DFT (PBEsol) gives Co2AgSn4 in R-3m (remark: without LO-TO splitting) a highest phonon wavenumber at q = 0 (without LO–TO splitting) of 213 cm-1.
hybrid DFT (HSE06) predicts that CaPdSiN in P4/nmm has a bulk modulus B of 120 GPa.
DFT (LDA) gives Si2GeSn in P-4m2 an E_f of 0.11 eV per atom.
DFT (r2SCAN) predicts that hexagonal YSi2 has a cell length a of 4.081 Å, a unit-cell edge length c of 3.981 Å, a density ρ of 4.195 g/cm³, a mean nearest-neighbour (NN) spacing of 2.599 Å, a shortest center-to-vertex distance in the Si coordination polyhedron of 2.356 Å and a first-shell Si bond distance (max.) of 2.356 Å. Measurements on YSi2 (P6/mmm) find a = 3.83, c = 4.14 Å (diffraction) and a density of 4.265 g/cm³ (hexagonal, X-ray).
hybrid DFT (HSE06) gives Ca2Al3GaTe8 in Pm a computed direct band gap of 1.956 eV.
PET-MAD-S 1.6 (machine-learned potential) predicts that YSe2 in P4/nmm has a mean atomic volume of 22.8 Å³ per atom.
hybrid DFT (HSE06) predicts that TaW5Rh2 in P-4m2 has a computed bandgap energy of 0.00 eV.
SCAN+rVV10 predicts that BiSbTe3 in P2/m (at 1.5 GPa) has a mean atomic volume of 31.9 Å³ per atom.
HSE12s+SOC gives LaZrCo2Si2 in P-3m1 ((0001)-plane biaxial strain: -3%, cell clamped out of plane) an average DOS within approximately ±0.2 eV of the Fermi level of 0.430 states/eV per atom, a strain energy per atom of 28.63 meV/atom and a mean in-plane stress σ∥ (positive = tensile) of -8.915 GPa.
hybrid DFT (HSE06) gives Sr2BeAs2 in Cmc21 (remark: doubtful) a computed bandgap energy of 0.22 eV.
PET-OMAD-S (machine-learned potential) predicts that SrPdTe in I41md has a bulk modulus B of 60 GPa.
DFT (PBEsol) predicts that CaMgAgEu in F-43m (remark: not the ground state) has a mean atomic volume of 27.2 Å³ per atom.
DFT (PBEsol) predicts that K2RuO2F in P-3m1 has a mean atomic volume of 13.8 Å³ per atom.
DFT (r2SCAN) predicts that YSc5WO12 in P1 ((001)-plane biaxial strain: +2%, cell clamped out of plane) has a mean nearest-neighbour (NN) spacing of 2.027 Å, a shortest center-to-vertex distance in the O coordination polyhedron of 1.913 Å and a first-shell O bond distance (max.) of 2.346 Å.
hybrid DFT (HSE06) predicts that L12 Fe3Ga in Pm-3m (+1.5% shear, axes [001] and [110]) has a net spin moment of 2.09 μB per atom.
DFT (r2SCAN) predicts that Mg2Hg2SSe3 in P3m1 has an effective mass of electrons of 0.09 m_e.
DFT (r2SCAN) predicts that PtNiSi in F-43m (on the lattice of PtPdSi) (remark: doubtful) has an average DOS within approximately ±0.2 eV of the Fermi level of 0.574 states/eV per atom, an average Fermi velocity of 5.281 10⁵ m/s and a maximum atom-resolved spin moment of 0.001 μ_B.
DFT (r2SCAN) gives Ca3NF3 in Pm-3m a density ρ of 2.886 g/cm³, a mean nearest-neighbour (NN) spacing of 2.396 Å, a cell length a of 4.792 Å and a mean bond length between the Ca site and its 6 nearest neighbours of 2.396 Å.
DFT (PBEsol) predicts that AgPN2 in I-42d (remark: without LO-TO splitting) has a highest phonon wavenumber at q = 0 (without LO–TO splitting) of 1060 cm-1.
hybrid DFT (HSE06) predicts that NiSi in Pmmn (+1.5% shear, axes [010] and [100]) has a computed bandgap energy of 0.00 eV. When unstrained NiSi (Pnma) is measured, the band gap is 0 eV (metallic, no gap).
AM05 gives KLiPdCl6 in P312 a harmonic mean of the directional hole effective masses of 4.421 m_e.
DFT (r2SCAN) gives Ba3Br2Cl4 in Amm2 a maximum zone-centre phonon frequency ω_max of the modelled cell of 200.8 cm-1 and a ΔE_mix vs. P-62m BaBr2 and P-62m BaCl2 of 35.89 meV/atom.
PET-OMat-S+D3(BJ) (machine-learned potential) gives SrCa2Se3 in P-3m1 a Hill-averaged shear modulus GH of 32.51 GPa, a VRH-averaged elastic modulus E of 79.98 GPa, a single-crystal elastic constant C11 of 89.57 GPa, a single-crystal elastic constant C12 of 24.71 GPa, a single-crystal elastic constant C13 of 33.33 GPa and a single-crystal elastic constant C33 of 82.70 GPa.
hybrid DFT (HSE06) gives VCo3S4 in P-43m a single-crystal elastic constant C11 of 119.2 GPa, a single-crystal elastic constant C12 of 28.29 GPa and a single-crystal elastic constant C44 of -6.54 GPa.